Calculated properties

## Y4NiCu3Si4 (space group Pm)
r2SCAN results
heat of formation: -0.73 eV per atom

## hcp Al (space group P6_3/mmc)
r2SCAN results
heat of formation: 0.04 eV per atom

## SbI3Cl8 (space group P-1)
r²SCAN+rVV10 results
heat of formation: -0.60 eV per atom

## hexagonal Hf2TaAuB4 (space group P-6m2)
r2SCAN results
heat of formation: -0.79 eV per atom

## cubic AuGeAs (space group P2_13)
r²SCAN+rVV10 results
heat of formation: -0.01 eV per atom

## orthorhombic TmRuGe (space group Pnma)
r2SCAN results
heat of formation: -0.80 eV per atom

## orthorhombic Sc(CO3)F (space group Pmma)
HSE06 results
heat of formation: -2.72 eV per atom

## BaPbO2 (space group Pm)
r2SCAN results
heat of formation: -2.02 eV per atom

## monoclinic Cu2SnS3 (space group Cc)
r2SCAN results
heat of formation: -0.42 eV per atom
measured: formation enthalpy -263.8 kJ/mol (powder, measured enthalpy of 2CuS + SnS reaction)

## trigonal ScTi2S4Cl3 (space group P-3)
r²SCAN+D4 results
heat of formation: -1.88 eV per atom

## trigonal TlPb3Se3F (space group P3m1)
rev-vdW-DF2 results
heat of formation: -0.84 eV per atom

## tetragonal Mg3Pt (space group I4/mcm)
r2SCAN results
heat of formation: -0.50 eV per atom
measured: Mg3Pt (P63cm): formation enthalpy -215.6 kJ/mol (powder, 298 K, solution calorimetry)